First-principles data

- CdMgSSe (space group P3m1): LDA volume 25.1 Å³ per atom
- Si₂GeO₆ (space group C222), ε_biax = +1.5% in the (100) plane: PBE0@PBE computed smallest direct gap 7.007 eV
- willemite-II Si₃N₄: PET-OMAD-S (machine-learned potential) (remark: without LO-TO splitting) top optical phonon 911 cm⁻¹ [experiment: Si3N4 (beta, P63/m): highest zone-centre phonon = 1045 cm⁻¹ (ceramic, 300 K, micro-Raman)]
- HfSnO₄ (space group P4̄2₁m): GGA-PBEsol volume 12.3 Å³ per atom
- Mn₂SeSO₈ (space group Amm2), ε_biax = +1% in the (001) plane: GGA-PBE (remark: doubtful) mean electron mass 1.37 electron masses
- Si₃As₄ (space group P4̄3m): GW (G₀W₀@PBE) computed smallest direct gap 0.848 eV
- LaLuAl2O6 (space group R32), +1.2% biaxial strain in the (0001) plane: r²SCAN hole mass (harmonic mean over directions) 0.954 m_e, energy relative to the unstrained cell 4.244 meV/atom, mean in-plane stress, positive in tension 5.773 GPa
- YInSc₅N₇ (space group Cm), ε_biax = +2% in the (001) plane: PET-OMAD-S (machine-learned potential) volume 12.1 Å³ per atom